1. CoCuAl₂ in P4/mmm, no. 123: PET-OMat-S (machine-learned potential) bulk elastic modulus 140 GPa
2. W in Im-3m: WC bulk elastic modulus 324 GPa; vs measured: bulk modulus = 324 GPa
3. ScGaO₃ in R3c, no. 161: DFT (PBEsol) bulk elastic modulus 188 GPa
4. LiLaPbP₂ in Pmmm, no. 47: PET-OMat-S (machine-learned potential) bulk elastic modulus 57 GPa
5. tetragonal Bi₂Pd: optB88-vdW bulk elastic modulus 51 GPa
6. TaP in I4₁md, no. 109, at the lattice parameters of TaAs: PET-MAD-S 1.6 (machine-learned potential) bulk elastic modulus 158 GPa; vs measured: unstrained TaP (I41md): bulk modulus = 225 GPa (synchrotron XRD in a diamond anvil cell)
7. wurtzite Si₀.₅Ge₀.₅: Tersoff (force field) bulk elastic modulus 86 GPa
8. Co₂Pd₂Ni in R3m, no. 160: EAM (force field) bulk elastic modulus 170 GPa
9. Ti₇Nb₂ in P6̄m2, no. 187: PET-OMat-S (machine-learned potential) bulk elastic modulus 118 GPa
10. Y₃LuSi₆N₈O₆ in Cm, no. 8: MACE-MPA-0 (machine-learned potential) bulk elastic modulus 168 GPa
11. CaSnGe₂ in P4/mmm, no. 123: PET-OMAD-S (machine-learned potential) bulk elastic modulus 57 GPa
12. ZrNbB4 in P6/mmm: DFT (PBEsol) bulk elastic modulus 275 GPa
13. cubic SrTiO3 in Pm-3m: SevenNet-l3i5 (machine-learned potential) bulk elastic modulus 165 GPa; vs measured: bulk modulus = 174 GPa (cubic perovskite, adiabatic)
14. IrCoCuAl in F4̄3m, no. 216: MACE-MPA-0 (machine-learned potential) bulk elastic modulus 194 GPa
15. Sn₃TeSe₃S₂ in R3, no. 146: PET-OMAD-S (machine-learned potential) bulk elastic modulus 25 GPa
16. Pt in Fm-3m: AM05 bulk elastic modulus 294 GPa; vs measured: bulk modulus = 276 GPa (fcc)